PET-OMat-S (machine-learned potential) predicts that CsCl-type CsI in Pm-3m, cubic (under an applied pressure of 4.5 GPa) has a volume of 40 Å³/atom. Measurements on CsI (Pm-3m) at ambient pressure find a volume of 47.62 Å³/atom (diffraction).

DFT (PBEsol) gives CeLaRu4 in F-43m, cubic (under an applied pressure of 12 GPa) a volume of 17 Å³/atom.

DFT (PBE) gives wurtzite GaSb a volume of 30 Å³/atom.

r²SCAN+rVV10 gives calcite-type AlBO3 in R-3c, rhombohedral a volume of 8 Å³/atom. Measurements on it find a volume of 7.91 Å³/atom (diffraction).

PET-OMat-S (machine-learned potential) gives B2 ZnSc in Pm-3m, cubic a volume of 19 Å³/atom. When it is measured, the volume is 18.80 Å³/atom (diffraction).

DFT-LDA predicts that HPbOCl in Pnma has a volume of 16 Å³/atom. In the lab, it shows a volume of 17.33 Å³/atom (diffraction).

DFT (PBEsol) gives ScHfFe4 in F-43m, cubic (+3% (110) biaxial strain) a volume of 14 Å³/atom.

DFT (PBE) gives L12 Au3Cu (+1% (001) biaxial strain) a volume of 17 Å³/atom. When unstrained Au3Cu (Pm-3m) is measured, the volume is 15.76 Å³/atom (diffraction).

DFT (PBEsol) predicts that Cu2HfVO4 in P4/mmm, tetragonal (under an applied pressure of 4 GPa) has a volume of 10 Å³/atom.

DFT (PBE) predicts that Mg2TmMn9 in P63/mmc, hexagonal has a volume of 14 Å³/atom.

rev-vdW-DF2 gives Ge2InSbTe5 in P-3m1, trigonal a volume of 30 Å³/atom.

DFT (PBEsol) gives HgCd2ZnO4 in P3m1, trigonal a volume of 15 Å³/atom.